Simulation summary

## Na2CdSe2 (space group Pbcn), metal: Na
r2SCAN results
lower limit of the electrochemical stability window vs. Na: 1.08 V
Na capacity of the first reduction step: 94 mAh/g
anodic limit vs. Na: 1.81 V
Na capacity of the first oxidation step: 28 mAh/g

## Li2MgF4 (space group R-3m)
r²SCAN+rVV10 results
computed band gap Eg of an isolated single layer: 6.74 eV

## TiOsIrGa (space group F-43m)
r2SCAN results
shear modulus of elasticity: 140 GPa
Young's modulus: 356 GPa

## Gd3Pd2P4 (space group R-3m)
r2SCAN results
max. atomic moment: 7.02 μB
magnetic polarization J: 0.00 T
magnitude of the spin polarisation P at the Fermi energy: 0.0 %
energy of the lowest non-ferromagnetic order relative to the ferromagnetic state: -7 meV per magnetic atom

## AuSiP (space group R3m)
PBE results
volume: 20.7 Å³ per atom

## BaCoO2 (space group I-42d)
r²SCAN+U results
volume: 15.6 Å³ per atom
lab value: BaCoO2 (P3121): volume = 16.62 Å³/atom (diffraction)

## ζ-Ta4C3
r2SCAN results
theoretical density: 14.68 g/cc
cohesive energy Ec: 8.53 eV per atom
N(EF): 0.20 per eV per atom

## ScGaCl2F4 (space group P1), nonmagnetic calculation
r²SCAN+U results
computed smallest direct gap: 4.91 eV